Calculated properties

ordered Sr₁.₅Ca₁.₅AuHg (#38), biaxially strained by +1% in the (001) plane by PBEsol → first-shell Sr bond distance (max.) 3.903 angstrom, strain perpendicular to the (001) plane -0.950 %
NbSiC2 (P63mc) by PBEsol → D(E) averaged from about 0.2 eV below to about 0.2 eV above EF 0.417 states/eV per atom, shear modulus (VRH average) 93.86 GPa, Young's modulus E in the Hill approximation 243.6 GPa, elastic stiffness constant C11 373.3 GPa, elastic stiffness constant C12 117.7 GPa, elastic stiffness constant C13 123.0 GPa
AlB2-type HoB₂, biaxially strained by +2% in the (0001) plane by PBE+U (remark: doubtful: the cell isn't fully relaxed) → magnetization M 1.35 μB per atom [experimental value: unstrained HoB2 (P6/mmm): saturation moment per atom 3.003 μB (single crystal, 2 K, SQUID magnetization at 5 T along the easy axis)]
hcp Mg by PBEsol → ρ0λ within the basal plane 9.828 10⁻¹⁶ Ω m², ρλ along the c-axis 8.916 10⁻¹⁶ Ω m²
ordered Mg₀.₅Zn₀.₅SnO₃ (#146), biaxially strained by +0.75% in the (0001) plane by MACE-MPA-0 (machine-learned potential) → cell volume per atom 11.9 A^3/atom
YSc₂In₂N₅ (#166), uniaxially strained by -2% along [11̄00] by PBEsol → unit-cell parameter a 3.253 angstrom, lattice parameter c 39.52 angstrom, density 6.500 g cm⁻³, nearest-neighbor distance averaged over all atoms 2.266 angstrom, minimum first-shell distance around Y 2.325 angstrom, first-shell Y bond distance (max.) 2.346 angstrom
K₂PdF₄ (#123) by PBEsol → frequency of the lowest Γ-point optical mode (negative values denote imaginary frequencies) 101.9 cm^-1, mean high-frequency relative permittivity 2.320, long-wavelength index of refraction (isotropic average) 1.523
EuPbSeTe (#160), biaxially strained by +1.5% in the (0001) plane by r2SCAN+rVV10 → maximum spin magnetic moment on a single atom 6.555 μ_B
Pd₄Se (#114), uniaxially strained by +1.5% along [001] by r2SCAN → cell volume per atom 15.9 A^3/atom
ordered Sn₀.₅Ge₀.₅S₀.₂₅Se₀.₇₅ (#166) by PET-MAD-S 1.6 (machine-learned potential) → B0 56 GPa
CdInAlO₄ (#160), biaxially strained by +0.75% in the (0001) plane by PBEsol → cell volume per atom 12.4 A^3/atom
GeSb2Te4 (I-4m2) by PBE → cell volume per atom 32.2 A^3/atom